First-principles data

Calculations on SiO2: α-quartz with 1 Al, 1 C and 3 H added, and 2 Si removed, in charge state −1, structure dd10b0 with PBEsol yield an energy change from the start of -0.31 eV.

With r²SCAN, we obtain for BaGaSiH (space group P3m1) a volume of 20.8 Å^3/atom. Experimentally, BaGaSiH (P3m1) has a volume of 21.11 Å³/atom (diffraction).